Simulation summary

formula  symmetry  case  theory  result  lab value
SnReS$_{4}$  C2/m  under an applied pressure of 6 GPa  r2SCAN+rVV10  longest distance from Re to its first shell of neighbours 2.398 Å; change in volume -14.56 %  -
MgCd$_{2}$SSe$_{2}$  Imm2  -  r2SCAN  theoretical band gap 1.72 eV  -
A15 Mo3Pt  Pm-3n  at 20 GPa  LDA  volume 14.1 Å³/atom  Mo3Pt (Pm-3n) at ambient pressure: volume = 15.50 Å³/atom (diffraction)
AgAuSn  F$\bar{4}$3m  -  r2SCAN  formation energy -0.05 eV/atom  -
C$_{4}$H$_{6}$N$_{4}$O$_{3}$S$_{2}$  P$\bar{1}$  under an applied pressure of 1 GPa  rVV10  volume 10.0 Å³/atom  C4H6N4O3S2 (P-1) at ambient pressure: volume = 10.81 Å³/atom (100 K, diffraction)
ZrS2  P63mc  -  SCAN  electron effective mass 0.72 m_e  -
RuIrNi$_{2}$Al$_{4}$  Pmm2  +1.5% (001) biaxial strain  r2SCAN  volume 12.8 Å³/atom  -
Pb3ZnSe4  P-43m  -  PBEsol  theoretical band gap 0.00 eV  -
PdF2-type NiF2  Pa-3  -  r2SCAN  density 5.328 g/cm³; mean distance to the nearest neighbour 2.019 Å; lattice constant a 4.940 Å; mean distance from the Ni site to its 6 nearest neighbours 2.019 Å  NiF2 (P42/mnm): density = 4.7 g/cm³ (298 K)
Mn$_{3}$PO$_{7}$  R3m  -  HSE06  largest spin moment on one atom 3.767 μB  -
Cu$_{2}$CoAl$_{4}$  P4/mmm  -  rev-vdW-DF2  volume 13.8 Å³/atom  -
cuprous cyanide  P6mm  -1.2% (11$\bar{2}$0) biaxial strain  HSE06  theoretical smallest direct gap 3.519 eV; hole mass (harmonic mean over directions) 2.027 m_e  -